Task: estimate the hybrid DFT (HSE06) result for the (0001) surface plane of 2H-germanium (H-terminated 10.1 Å slab).
Answer: VBM depth below vacuum 4.72 eV

Q: What does DFT-PBE give for the (110) surface plane of AlAs (aluminum arsenide) (8.0 Å slab)?
A: The VBM depth below vacuum is 5.36 eV.
Experiment gives AlAs (F-43m) an ionisation energy of 6 eV.

Q: What does revTPSS give for the (10-10) surface plane of AlN (aluminum nitride) (10.8 Å slab)?
A: The VBM depth below vacuum is 5.66 eV.
When AlN (P63mc) is measured, the ionisation energy is 9.5 eV (air-exposed epitaxial film, unchanged after sputter and anneal, synchrotron ARUPS).

Q: What does DFT-PBE give for the (11-20) surface plane of LaRbO2 (R-3m, rhombohedral) (5.6 Å slab)?
A: The VBM depth below vacuum is 2.79 eV.

Task: estimate the DFT-PBEsol result for the (110) surface plane of GaP (gallium phosphide) (3.9 Å slab).
Answer: VBM depth below vacuum 5.57 eV
As measured, it has an ionisation energy of 6.01 eV ((110) face).

Task: estimate the DFT-PBEsol result for the (11-20) surface plane of CuSrSb (P63/mmc, hexagonal) (6.7 Å slab).
Answer: VBM depth below vacuum 3.85 eV

Task: estimate the DFT-PBE result for the (11-20) surface plane of ilmenite potassium metaantimonate (8.2 Å slab).
Answer: VBM depth below vacuum 6.19 eV

Task: estimate the HSE06@PBE result for the (100) surface plane of monoclinic GaAlO3 (11.8 Å slab).
Answer: VBM depth below vacuum 8.51 eV

Task: estimate the DFT (r2SCAN) result for P on the S site (P_S) (site 2 of 3) in a sheet of ordered MoS1.5Se0.5 (with 8.33% phosphorus) (remark: doubtful).
Answer: VBM depth below vacuum 5.66 eV

Task: estimate the HSE06@PBE result for the (110) surface plane of ordered LiCl0.5Br0.5 (P4/mmm, tetragonal) (21.4 Å slab).
Answer: VBM depth below vacuum 7.74 eV

Task: estimate the PBE0@PBE result for a sheet of ordered W0.5Mo0.5O3 (Pm, monoclinic) (layer count 1) (remark: doubtful).
Answer: VBM depth below vacuum 9.71 eV

Q: What does HSE06@PBE give for the (11-20) surface plane of A-type yttrium oxide (5.5 Å slab)?
A: The VBM depth below vacuum is 5.06 eV.

Task: estimate the DFT-PBEsol result for the (100) surface plane of NbCoO4 (C2/m, monoclinic) (5.8 Å slab).
Answer: VBM depth below vacuum 7.01 eV

Task: estimate the DFT (LDA) result for a sheet of SnZrS4 (C2/m, monoclinic) (layer count 1).
Answer: VBM depth below vacuum 6.53 eV

Task: estimate the DFT-PBE result for the (11-20) surface plane of ordered HgSe0.4Te0.6 (R3m, rhombohedral) (9.2 Å slab).
Answer: VBM depth below vacuum 5.12 eV

Task: estimate the DFT (r2SCAN) result for a sheet of Sc3Sb3SeS2Te6 (remark: doubtful).
Answer: VBM depth below vacuum 4.21 eV

Task: estimate the DFT-PBEsol result for the (11-20) surface plane of ordered Ga0.75Al0.25N (P3m1, trigonal) (7.9 Å slab).
Answer: VBM depth below vacuum 5.80 eV

Task: estimate the DFT-PBE result for the (11-20) surface plane of ordered Cd0.5Zn0.5Te (P3m1, trigonal) (4.5 Å slab).
Answer: VBM depth below vacuum 5.61 eV

Task: estimate the r2SCAN+D3(BJ) result for the (11-20) surface plane of SnSi2 (P3m1, trigonal) (H-terminated 6.2 Å slab).
Answer: VBM depth below vacuum 4.91 eV

Task: estimate the PBE+D3 result for the (010) surface plane of SnO2 (tin dioxide) (Pbca, orthorhombic) (4.8 Å slab).
Answer: VBM depth below vacuum 8.40 eV
Experiment gives SnO2 (rutile, P42/mnm) an ionisation energy of 8.5 eV.

Q: What does DFT-PBEsol give for a sheet of Ge3Si3P4As2 (remark: doubtful)?
A: The VBM depth below vacuum is 5.52 eV.

Task: estimate the DFT-PBE result for the (100) surface plane of ordered ZnS0.8Te0.2 (I-4m2, tetragonal) (7.8 Å slab).
Answer: VBM depth below vacuum 5.03 eV

Task: estimate the DFT (LDA) result for a sheet of ordered Sn0.5Ge0.5Se0.5Te0.5 (Pmc21, orthorhombic) (3 layers thick) (remark: doubtful).
Answer: VBM depth below vacuum 4.60 eV

Q: What does DFT (r2SCAN) give for the (010) surface plane of TlAgSe (Pnma, orthorhombic) (11.5 Å slab)?
A: The VBM depth below vacuum is 4.96 eV.

Q: What does DFT-PBEsol give for the (11-20) surface plane of CuPt-ordered Ga0.5Al0.5As (R3m, rhombohedral) (6.0 Å slab)?
A: The VBM depth below vacuum is 5.20 eV.

Task: estimate the DFT-PBEsol result for the (110) surface plane of CdTe (cadmium telluride) (9.1 Å slab).
Answer: VBM depth below vacuum 5.28 eV
When it is measured, the ionisation energy is 5.78 eV ((110) face).

Task: estimate the HSE06@PBE result for a sheet of GaS (gallium(II) sulfide) (R3m, rhombohedral) (layer count 1).
Answer: VBM depth below vacuum 6.81 eV
When GaS (P63/mmc) is measured, the ionisation energy is 6.5 eV.

Q: What does DFT (LDA) give for the (010) surface of α-HGaO2 (Pnma) (6.0 Å film)?
A: The VBM depth below vacuum is 7.73 eV.

Task: estimate the DFT-PBE result for the (11-20) surface plane of AlGa2As3 (P3m1, trigonal) (10.2 Å slab).
Answer: VBM depth below vacuum 5.07 eV

Task: estimate the DFT-PBEsol result for the (110) surface plane of LiF (lithium fluoride) (9.9 Å slab).
Answer: VBM depth below vacuum 7.18 eV
As measured, LiF (Fm-3m) has an ionisation energy of 12.3 eV (approximate; called work function, vacuum level to valence band top).

Task: estimate the DFT-PBE result for the (010) surface plane of ordered Sn0.5Si0.5O2 (Cmmm, orthorhombic) (6.4 Å slab).
Answer: VBM depth below vacuum 7.48 eV

Q: What does HSE06@PBE give for the (010) surface plane of Al2GeSiO7 (Cm, monoclinic) (3.9 Å slab)?
A: The VBM depth below vacuum is 7.09 eV.